Calculated properties

* Cd5Te4Se (I-4): HSE06 hybrid DFT calculated direct band gap 1.18 eV [measured: Cd5Te4Se (alloy, F-43m): band gap 1.43 eV (photoluminescence)]
* Sr2TiGeO6 (P4/mmm): HSE06 hybrid DFT calculated direct band gap 3.84 eV, calculated band-gap energy (incl. SOC) 3.32 eV
* Al2ZnGeAs4 (P2221): HSE06 hybrid DFT calculated direct band gap 1.32 eV, mass per unit volume 4.47 g/cm³
* MoZn3S4 (P-42m): HSE06 hybrid DFT calculated direct band gap 1.28 eV, mass per unit volume 4.19 g/cm³, energy above the lowest-energy combination of other phases 326 meV/atom
* W2TeSe3 (P-3m1): HSE06 hybrid DFT calculated direct band gap 1.12 eV
* CoFeTa2GeSb (I212121): HSE06 hybrid DFT calculated direct band gap 1.72 eV
* AlAg2BSe4 (I-4): HSE06 hybrid DFT calculated direct band gap 2.46 eV
* α-GaO2H (Pnma): HSE06 hybrid DFT calculated direct band gap 5.24 eV [measured: GaO2H (α, orthorhombic, Pnma): optical gap 5.27 eV (direct allowed, sol-gel film on quartz annealed at 300 C, UV-VIS absorption)]